DFT results

MnFe2Ni9 [P-3m1], +0.75% uniaxial strain along [1-100]
functional: MEAM (force field)
elastic strain energy: 0.433 meV/atom
σ_uniaxial (tensile > 0): 1.637 GPa

MgZn2O3 [Imm2], +2.4% uniaxial strain along [001], other dimensions held
functional: HSE06@PBE
theoretical minimum direct band gap: 3.164 eV
experiment: MgZn2O3 (alloy, P63mc): band gap 3.99 eV (film, optical transmission)

γ-indium monoselenide [R3m]
functional: PET-OMat-S (machine-learned potential)
remark: doubtful: it includes the strain energy of another functional's geometry
formation energy: -0.51 eV atom⁻¹
experiment: formation enthalpy -118 kJ/mol (powder, 298 K, standard enthalpy from Barin's thermochemical tables)

SnGe [Pmma], +1.6% uniaxial strain along [100]
functional: PET-OMAD-S (machine-learned potential)
mean atomic volume: 28.8 A^3/atom

Cs2AuTlI6 [P4/mmm], at 4 GPa
functional: PET-OMAD-S (machine-learned potential)
mean atomic volume: 36.0 A^3/atom

ilmenite-type sodium niobate
functional: DFT-PBEsol
volumetric mass density: 4.253 g/cc
mean NN distance: 1.986 angstrom
lattice parameter a: 5.330 angstrom
c-axis lattice parameter: 15.61 angstrom
mean bond length between the Na site and its 6 nearest neighbours: 2.408 angstrom
experiment: a = 5.343, c = 15.649 Å (time-of-flight powder neutron diffraction); NaNbO3 (orthorhombic, Pbcm): density 4.55 g/cm³

BiTeCl [P63mc], -1% biaxial strain in the (0001) plane
functional: revPBE+D3(BJ)
minimum optical phonon frequency ω_min at the Γ point (imaginary modes negative): 24.81 cm-1

thallium gallium disulfide, 2D slab, +2% biaxial strain in its plane
functional: DFT (LDA)
minimum optical phonon frequency ω_min at the Γ point (imaginary modes negative): 45.47 cm-1

CaCo2S4 [Fd-3m]
functional: LDA (VWN)
theoretical E_g: 0.68 eV

RuPdNi2Ge4 [Pm], -2.25% biaxial strain in the (001) plane, other dimensions held
functional: DFT-PBEsol
mean NN distance: 2.370 angstrom
min. Ni–1NN distance: 2.372 angstrom
first-shell Ni bond distance (max.): 2.569 angstrom

InGa7P5As3 [Cm]
functional: DFT-PBE
electron effective mass m*: 0.06 m₀

rock-salt hafnium carbide [Fm-3m], +2% uniaxial strain along [001], other dimensions held
functional: DFT-PBEsol
average DOS within approximately ±0.2 eV of the Fermi level: 0.145 states/eV per atom
elastic strain energy: 7.851 meV/atom
σ_uniaxial (tensile > 0): 9.861 GPa